PdGa (P213) | r2SCAN | volume per atom: 14.7 Å3/atom; vs experimental value: volume = 14.68 Å³/atom (295 K, diffraction)
Al3NPSb (P3m1) | PBEsol | volume per atom: 18.8 Å3/atom
AlB2N3 (Imm2), +1% biaxial strain in the (010) plane | LAK | volume per atom: 7.5 Å3/atom
ordered HgS0.75Se0.25 (P3m1) | PET-MAD-S 1.6 (machine-learned potential) | volume per atom: 27.0 Å3/atom